First-principles data

Calculations on BaCrP in P4/nmm with r²SCAN+rVV10 yield a volumetric mass density of 4.37 g/cm³, an energy relative to competing phases of 72 meV atom⁻¹, an E<sub>coh</sub> of 3.98 eV/atom and a density of states at the Fermi energy of 0.50 per eV per atom.
With the study of a defect in HSE06 (with r²SCAN's lattice and size correction), we obtain for nitrogen incorporated on the oxygen sublattice (N<sub>O</sub>) in Cu<sub>3</sub>AuAl<sub>4</sub>O<sub>8</sub> in R-3m a HSE06 defect acceptor level above the VBM of 0.41 eV and a HSE06 energy separation between the deepest defect level and the nearest band edge of 0.41 eV.
Calculations on Mg<sub>31</sub>GeTe<sub>24</sub>S<sub>8</sub> in Cmm2 with HSEsol yield a calculated energy band gap of 1.43 eV.
With r²SCAN+U, we obtain for Sr<sub>2</sub>MnSn<sub>2</sub>O<sub>8</sub> in C2/m a mean atomic volume of 14.0 Å^3/atom.
With PBEsol, we obtain for the ScCuSb (10-10) surface in P6<sub>3</sub>mc a vacuum work function of 3.53 eV.
Calculations on rubidium perrhenate (RbReO<sub>4</sub>) in Pbcn with r²SCAN+rVV10 yield a volumetric mass density of 4.86 g/cm³, an energy relative to competing phases of 26 meV atom⁻¹ and an E<sub>coh</sub> of 5.40 eV/atom. Experiment gives RbReO4 (H0_4, I41/a) a density of 4.99 g/cm³.
Calculations on Ac<sub>7</sub>O<sub>8</sub>Te<sub>2</sub> in I4/mmm with r²SCAN+D4 yield a mean atomic volume of 25.0 Å^3/atom.
With the study of a defect (r²SCAN, along one configuration coordinate), we obtain for arsenic incorporated on the selenium sublattice (As<sub>Se</sub>) in NaCaScSe<sub>3</sub> in C2/m a room-temperature linewidth of the acceptor emission band of 0.37 eV and a Huang-Rhys factor of the defect of 15.2.
Calculations on Sr<sub>4</sub>HfTi<sub>2</sub>O<sub>10</sub> in Cmcm with HSE06 yield a mean atomic volume of 13.2 Å^3/atom.
Calculations on the Cs<sub>6</sub>LiGa<sub>4</sub>NbS<sub>12</sub> (010) surface in C2 with r²SCAN yield a γ<sub>surf</sub> of 0.11 J m⁻².
Calculations on Ti<sub>3</sub>VO<sub>6</sub> in R3 with r²SCAN yield a volumetric mass density of 4.68 g/cm³, an energy relative to competing phases of 1 meV atom⁻¹, an E<sub>coh</sub> of 6.65 eV/atom and a density of states at the Fermi energy of 0.19 per eV per atom.
With HSE06, we obtain for PbHfO3 in P21/c a calculated energy band gap of 3.69 eV. Measurements on PbHfO3 (perovskite, Pbam) find a band gap of 3.4 eV (optical measurement).
Calculations on a (11-20)-oriented surface of majindeite (Mg<sub>2</sub>Mo<sub>3</sub>O<sub>8</sub>) with r²SCAN yield a γ<sub>surf</sub> of 1.47 J m⁻².
Calculations on Ti<sub>2</sub>FeCo<sub>3</sub>Si<sub>2</sub> in Pn-3m with r²SCAN yield a mean atomic volume of 11.6 Å^3/atom.
Calculations on InGaSbAs in Pna2<sub>1</sub> with HSE06 yield a calculated energy band gap of 0.61 eV.
Calculations on the (102) surface of Cu2NiSi in P4/nmm (no spin) with r²SCAN yield a γ<sub>surf</sub> of 1.64 J m⁻².
Calculations on K2InCr2HfSe8 in C2/m with r²SCAN yield a bulk modulus B<sub>0</sub> of 31 GPa.
Calculations on HfFeAl in Cmcm with r²SCAN yield an enthalpy of formation of -0.39 eV/atom.
Calculations on the ZrGa (010) surface in Cmcm (slab: large) with r²SCAN yield an adsorption energy E<sub>ads</sub> of F at the r2SCAN level of -2.33 eV.
Calculations on TiAuB in P-3m1 with r²SCAN yield a net magnetic moment μ of 0.00 μ_B/atom.
With HSE06+D3, we obtain for Bi<sub>3</sub>InS<sub>6</sub> in R3m a net magnetic moment μ of 0.00 μ_B/atom.
Calculations on K<sub>2</sub>Cu<sub>4</sub>O(SO<sub>4</sub>)<sub>4</sub> in P-42<sub>1</sub>c with r²SCAN+U yield a net magnetic moment μ of 0.00 μ_B/atom.
Calculations on LiAl5Te8 in C2 with HSE06 yield a calculated E<sub>g</sub> (direct) of 1.88 eV and a calculated fundamental gap including spin–orbit effects of 1.67 eV.
With HSE06, we obtain for BiCuBr4 in I41/a a calculated E<sub>g</sub> (direct) of 2.51 eV and a calculated fundamental gap including spin–orbit effects of 1.54 eV.